Simulation summary

Ga3CoSc3Ge2 in P-62m
functional: PBEsol
elastic constant C33: 202.4 GPa
elastic constant C44: 97.30 GPa
Poisson's ratio (Hill average): 0.213
longitudinal speed of sound in a polycrystal: 5.826 km/s
transverse speed of sound in a polycrystal: 3.518 km/s
elastic Debye temperature: 456.6 K

Ru3OsTe4Se4 in C2/m, +0.75% uniaxial strain along [100]
functional: r²SCAN
volume: 21 Å³ per atom

MoAs2 in Cmc2_1, (001)-plane biaxial strain: +1%
functional: HSE06
calculated band gap: 0.0 eV
experiment: unstrained MoAs2 (C2/m): band gap 0 eV (a metal, no gap)

GdPt3Ge in P4mm, on the lattice of ScPt3Ge
functional: HSE06
elastic constant C13: 103.2 GPa
elastic constant C33: 230.6 GPa
elastic constant C44: 54.05 GPa
largest spin moment on one atom: 7.069 μB
Poisson's ratio (Hill average): 0.310
longitudinal speed of sound in a polycrystal: 4.073 km/s

Pt2Ni3IrAl6 in Amm2
functional: r²SCAN
volume: 13 Å³ per atom

Sc3CoAg2 in P4/mmm, +1.5% biaxial strain in the (001) plane
functional: MS0
density of states within about 0.2 eV of the Fermi level: 0.620 states/eV per atom
spin polarisation near the Fermi level: 11.14 %
largest spin moment on one atom: 1.375 μB

Cd2Mg2S3Se in R3m
functional: HSE06
volume: 25 Å³ per atom

FeMoSrP2 in I-4m2
functional: HSE06
transverse speed of sound in a polycrystal: 2.684 km/s
elastic Debye temperature: 336.2 K

InCu4Cd in F-43m
functional: r²SCAN-L
density of states within about 0.2 eV of the Fermi level: 0.402 states/eV per atom

CdAsI in P2_1/m, (001)-plane biaxial strain: -3%
functional: LDA
volume: 30 Å³ per atom

GaNi2Ru in P4/mmm
functional: PBEsol
density: 10.01 g/cm³
mean distance to the nearest neighbour: 2.517 Å
lattice constant a: 3.560 Å
lattice constant c: 3.772 Å
mean distance from the Ru site to its 12 nearest neighbours: 2.568 Å

Fe3Si2 in R-3m, (0001)-plane biaxial strain: -2.25%
functional: OFR2
net magnetic moment: 1.0 μB per atom

Ir3LaB in Pm-3m
functional: PET-OMat-S (machine-learned potential)
formation energy: -0.5 eV per atom

C8H26Al2N4 in P-1, pressure: 1.5 GPa
functional: rVV10
remark: doubtful
hole mass (harmonic mean over directions): 2.914 m_e

WTiSiC3 in P3m1
functional: PBEsol
lowest optical phonon at the zone centre (negative if imaginary): 69.72 cm⁻¹

ZrGeO4 in I4_1/amd
functional: MACE-MPA-0 (machine-learned potential)
remark: without LO-TO splitting
highest zone-center phonon frequency: 836 cm⁻¹
experiment: ZrGeO4 (I41/a): highest zone-centre phonon 802 cm⁻¹ (powder, Raman spectroscopy)

Pt7ScCa2P3 in I-4m2
functional: r²SCAN+SOC
formation energy: -1.1 eV per atom

1T-PtS2 in P-3m1, +3% biaxial strain in the (10-10) plane
functional: HSE06+D3
calculated smallest direct gap: 1.609 eV
hole mass (harmonic mean over directions): 0.555 m_e
energy relative to the unstrained cell: 11.52 meV/atom
mean in-plane stress, positive in tension: 3.318 GPa

ZrO2 in P42/nmc, +1.5% shear strain between [001] and [110]
functional: GLLB-SC
remark: doubtful
hole mass (harmonic mean over directions): 1.832 m_e

Ag6PNbS8 in P-4m2
functional: r²SCAN
formation energy: -0.4 eV per atom

ZnPdO2 in R-3m
functional: r²SCAN+rVV10
density of states within about 0.2 eV of the Fermi level: 0.660 states/eV per atom
mean Fermi velocity: 3.820 10⁵ m/s

Mn3Fe5 in I4/mmm
functional: PBEsol
bulk modulus: 248 GPa

Ir8Hf in I4/mmm
functional: MACE-MPA-0 (machine-learned potential)
formation energy: -0.3 eV per atom

BiAlCd2O6 in R3
functional: SevenNet-0 (machine-learned potential)
volume: 12 Å³ per atom

SiSe2 in P-3m1
functional: r²SCAN+D4
calculated smallest direct gap: 1.471 eV

PtTi3Si4 in Pm, ε = +1.5% along [001], all other strain components zero
functional: PBEsol
density of states within about 0.2 eV of the Fermi level: 0.640 states/eV per atom
energy relative to the unstrained cell: 1.545 meV/atom
uniaxial stress, positive in tension: 2.529 GPa

Cd2SnCaO4 in P1
functional: MACE-MPA-0+D3(BJ) (machine-learned potential)
formation energy: -1.7 eV per atom

Hg2GeTe4 in I-4, (100)-plane biaxial strain: -3%
functional: HSE06
calculated band gap: 0.7 eV
experiment: unstrained Hg2GeTe4 (I-4): band gap 0.4 eV (polycrystal, Goldsmid-Sharp estimate from the measured Seebeck maximum)

Pb7Gd3 in Cmmm
functional: r²SCAN
volume: 29 Å³ per atom

1T-VTe2 in P-3m1
functional: rev-vdW-DF2
density of states within about 0.2 eV of the Fermi level: 0.741 states/eV per atom
mean Fermi velocity: 2.863 10⁵ m/s
spin polarisation near the Fermi level: 6.47 %
largest spin moment on one atom: 0.787 μB
orbital moment of the most magnetic element: -0.010 μB

Y2Co4In3 in P-3m1
functional: LDA
net magnetic moment: 0.3 μB per atom

Sc2Zn2S2Se3 in P-3m1
functional: PET-MAD-S 1.6+D3(BJ) (machine-learned potential)
formation energy: -1.2 eV per atom